CuMo$_{4}$Ti (space group F-43m) / r²SCAN-L / near-Fermi-level density of states (DOS, window half-width ≈ 0.2 eV) 1.280 states/eV per atom
Cu$_{3}$Pt$_{2}$Co$_{2}$ (space group R3m) / MACE-MPA-0 (machine-learned potential) / volume per atom 13.1 Å³ per atom
Y3Co7Au2 (space group R-3m) / PBEsol / ΔH$_{f}$ -0.22 eV atom⁻¹
CuTiTa (space group P4/nmm) / PET-OMat-S (machine-learned potential) / elastic tensor component C$_{11}$ 214.8 GPa / elastic tensor component C$_{12}$ 104.1 GPa / elastic tensor component C$_{13}$ 134.4 GPa / elastic tensor component C$_{33}$ 169.3 GPa / elastic tensor component C$_{44}$ 62.72 GPa
ordered Ga$_{0.75}$Al$_{0.25}$N (space group Cm) / LDA / harmonic average of the effective mass of holes over crystal directions 0.508 m₀
palmierite-type V$_{2}$Sr$_{3}$O$_{8}$, (0001) plane strained biaxially by +1.5% / r²SCAN / CBM effective mass 2.22 m₀
NbFeF$_{6}$ (space group Fm-3m) / r²SCAN / lattice constant a 7.994 Å / density 3.416 g cm⁻³ / mean NN distance 1.990 Å / shortest center-to-vertex distance in the Fe coordination polyhedron 2.010 Å / largest Fe–ligand distance in the first coordination shell 2.010 Å
Ag5FBr4 (space group I4/mmm) / GFN1-xTB (tight binding) / elastic tensor component C$_{11}$ 66.75 GPa / elastic tensor component C$_{12}$ 45.94 GPa / elastic tensor component C$_{13}$ 38.01 GPa / elastic tensor component C$_{33}$ 74.56 GPa / elastic tensor component C$_{44}$ -8.89 GPa
Al$_{2}$Co$_{3}$Mn (space group P-3m1), uniaxially strained by +3% along [0001] / PBEsol / near-Fermi-level density of states (DOS, window half-width ≈ 0.4 eV) 0.636 states/eV per atom / spin polarisation near the Fermi level 52.25 % / maximum spin magnetic moment on a single atom 2.712 μ_B / E$_{strain}$ 10.68 meV/atom / uniaxial normal stress (compression negative) 9.827 GPa
Bi$_{2}$CaO$_{6}$ (space group P-31m) / r²SCAN / elastic tensor component C$_{33}$ 90.59 GPa / elastic tensor component C$_{44}$ 42.75 GPa / Poisson's ratio (Voigt–Reuss–Hill average) 0.294 / polycrystalline longitudinal sound velocity 4.651 km s⁻¹ / S-wave velocity of the polycrystalline material 2.513 km s⁻¹ / θ$_{D}$ from the mean sound velocity 339.9 K
cubic perovskite TlNiF3 (space group Pm-3m) / HSE06 / maximum spin magnetic moment on a single atom 1.800 μ_B
4H-GeC, uniaxially strained by -1.5% along [0001] / HSE06 (remark: doubtful: the result may have an error that comes from the set-up or the analysis) / CBM effective mass 0.36 m₀
NbLi$_{7}$O$_{6}$ (space group R3), (11-20) plane strained biaxially by -1% / HSE06@PBE / calculated E$_{gap}$ 5.81 eV
Ir$_{2}$FeCr (space group P2/m) / OFR2 (remark: doubtful) / near-Fermi-level density of states (DOS, window half-width ≈ 0.2 eV) 0.874 states/eV per atom / spin polarisation near the Fermi level 4.44 % / maximum spin magnetic moment on a single atom 2.141 μ_B
RbI (space group R3m) / r²SCAN / volume per atom 50.8 Å³ per atom; vs expt.: RbI (Fm-3m): volume = 49.47 Å³/atom (diffraction)
AlCsAsH (space group P3m1), (0001) plane strained biaxially by +2.4% / evGW@r²SCAN / calculated smallest direct gap 3.239 eV
AgBSe$_{2}$ (space group I-42d) / r²SCAN (remark: doubtful) / harmonic average of the effective mass of holes over crystal directions 0.382 m₀
21H-SiC, (0001) plane strained biaxially by +1% / DD-r²SCANH / calculated smallest direct gap 4.062 eV; vs expt.: unstrained SiC (3C, F-43m): smallest direct gap = 5.8 eV (X5v-X1c critical point transition, assigned with band calculation, reflectivity)
Bi$_{4}$Sc$_{5}$Se (space group Immm) / SevenNet-l3i5 (machine-learned potential) / Hill shear modulus 26.42 GPa / VRH-averaged elastic modulus E 69.20 GPa / Poisson's ratio (Voigt–Reuss–Hill average) 0.310 / polycrystalline longitudinal sound velocity 3.610 km s⁻¹ / S-wave velocity of the polycrystalline material 1.896 km s⁻¹ / θ$_{D}$ from the mean sound velocity 213.8 K
1T-PdSe$_{2}$, uniaxially strained by +2.4% along [0001] / r²SCAN / mean transverse normal strain -0.360 %
C$_{18}$H$_{10}$F$_{2}$N$_{2}$O$_{4}$ (space group P2$_{1}$/c) / rVV10 / lattice constant a 12.01 Å / unit-cell parameter c 17.88 Å / density 1.689 g cm⁻³ / mean NN distance 1.185 Å / lattice angle β of the conventional cell 117.8 degrees
GaIn$_{3}$As$_{3}$P (space group P4/mmm), (001)-plane biaxial strain: +2.4%, cell clamped out of plane / PBEsol / near-Fermi-level density of states (DOS, window half-width ≈ 0.2 eV) 0.578 states/eV per atom / E$_{strain}$ 13.30 meV/atom / average in-plane stress (tensile positive) 3.993 GPa
Co$_{3}$Al (space group R-3m) / PBEsol / near-Fermi-level density of states (DOS, window half-width ≈ 0.4 eV) 1.351 states/eV per atom / spin polarisation near the Fermi level -61.84 % / maximum spin magnetic moment on a single atom 1.272 μ_B
Al$_{2}$CuCoAg$_{2}$Ti$_{2}$ (space group P-4m2) / HSE06 / net spin moment 0.16 μB per atom